First-principles data

SevenNet-l3i5 (machine-learned potential) predicts that HfTi4N5 (space group R-3m) (remark: without LO-TO splitting) has a highest optical phonon frequency at Γ of 562 1/cm. GGA-PBEsol gives tetragonal cesium tetrabromopalladate (space group P4/mmm) (remark: without LO-TO splitting) a highest optical phonon frequency at Γ of 252 1/cm. rev-vdW-DF2 predicts that monoclinic Sn₂Ge₃Te₅ (space group C2/m) (remark: without LO-TO splitting) has a highest optical phonon frequency at Γ of 133 1/cm. GGA-PBE predicts that tetragonal lead zirconate titanate 50/50 (space group I4mm) (remark: without LO-TO splitting) has a highest optical phonon frequency at Γ of 774 1/cm. SevenNet-l3i5+D3(BJ) (machine-learned potential) predicts that trigonal MoWS₂Se₂ (space group P3m1) (remark: without LO-TO splitting) has a highest optical phonon frequency at Γ of 422 1/cm. MACE-MPA-0 (machine-learned potential) gives cubic LiMn (space group Pm3̄m) (remark: not the ground state; without LO-TO splitting) a highest optical phonon frequency at Γ of 366 1/cm. rev-vdW-DF2 predicts that hexagonal Ga₂SeS (space group P6̄m2) (remark: without LO-TO splitting) has a highest optical phonon frequency at Γ of 335 1/cm. Measurements on GaSe0.5S0.5 (alloy, layered hexagonal, P63/mmc) find a highest zone-centre phonon of 340 cm⁻¹ (Raman spectroscopy). GGA-PBEsol gives tetragonal cadmium tin diphosphide (space group P4̄m2) (pressurized to 2 GPa) (remark: without LO-TO splitting) a highest optical phonon frequency at Γ of 329 1/cm. MACE-MPA-0 (machine-learned potential) gives θ-TaN (space group P-6m2) (+2.4% uniaxial strain along [1-100]) (remark: without LO-TO splitting) a highest optical phonon frequency at Γ of 430 1/cm. MACE-MPA-0 (machine-learned potential) predicts that monoclinic Al₅PAs₄ (space group Cm) (remark: without LO-TO splitting) has a highest optical phonon frequency at Γ of 393 1/cm. rigid-ion Morse (force field) gives cubic barium zirconium oxide (space group Pm3̄m) (under uniaxial strain of +1.2% in the [111] direction) (remark: without LO-TO splitting) a highest optical phonon frequency at Γ of 811 1/cm. In experiments on unstrained BaZrO3 (cubic perovskite, Pm-3m), the highest zone-centre phonon is 516 cm⁻¹ (single crystal, infrared reflectivity with Kramers-Kronig analysis). PET-OMat-S (machine-learned potential) gives tetragonal Cd₂PtLu (space group P4/mmm) (remark: without LO-TO splitting) a highest optical phonon frequency at Γ of 150 1/cm.